Calculated properties

formula  symmetry  system  measured  method  remark  result
BaAgAuF6  C2  -  -  DFT (r2SCAN)  doubtful  computed smallest direct gap 0.852 eV
3R-WSe2  -  -  WSe2 (P63/mmc): thermal conductivity = 40 W/(m K) (in the basal plane, 295 K, time-domain thermoreflectance); WSe2 (phase not stated): thermal conductivity = 0.05 W/(m K) (along c, record low value, not typical of bulk crystal)  r2SCAN+D3(BJ)  -  lowest optical phonon at the zone centre (negative if imaginary) 177.1 cm⁻¹; mean lattice thermal conductivity at 300 K 39.33 W/(m K); lattice thermal conductivity across the c axis at 300 K 57.66 W/(m K); lattice thermal conductivity along the c axis at 300 K 2.650 W/(m K); mean lattice thermal conductivity at 300 K with a single isotope of each element 42.20 W/(m K)
ZnTiO3 (zinc titanium oxide)  #2  (001)-plane biaxial strain: +1%  -  DFT (PBEsol)  without LO-TO splitting  top optical phonon 840 cm-1
Cs2PbClI4Br  I4mm  -  -  DFT (r2SCAN)  -  energy of formation -1.3 eV/atom
Ca3MnC4 (calcium manganese carbide)  #12  -  -  DFT (r2SCAN)  -  lowest optical phonon at the zone centre (negative if imaginary) 61.45 cm⁻¹
ordered InAl0.5Ga0.5Se3  #1  pressurized to 4 GPa  -  r2SCANh  -  computed band gap 2.1 eV
intermetallic BaRh2Cu3  #191  -  -  DFT (PBEsol)  -  elastic constant C33 236.1 GPa; elastic constant C44 55.15 GPa; Poisson's ratio (Hill average) 0.337; longitudinal speed of sound in a polycrystal 4.364 km/s; transverse speed of sound in a polycrystal 2.165 km/s; elastic Debye temperature 286.2 K
L12 CrPt3  -  +1.5% (001) biaxial strain, out-of-plane dimension fixed  -  DFT (r2SCAN)  doubtful  mean Fermi velocity 3.013 10⁵ m/s
BeTe (beryllium telluride)  #216  -  BeTe (F-43m): highest zone-centre phonon = 461 cm⁻¹ (film, Raman scattering)  DFT (PBEsol)  without LO-TO splitting  top optical phonon 472 cm-1
ordered In0.5Ga0.5Te0.5S2.5  #1  -  -  DFT (PBEsol)  doubtful: it relaxed to a cell whose proportions differ from the given one's by over 8%  mean electron mass 0.87 m_e
MgAlGaSnAs4  #82  pressurized to 2 GPa  -  hybrid DFT (HSE06)  -  computed band gap 1.7 eV
ZnPb3Te4 (zinc lead telluride)  #215  -  -  DFT (PBEsol)  -  highest zone-centre vibration of the computed cell 140.3 cm⁻¹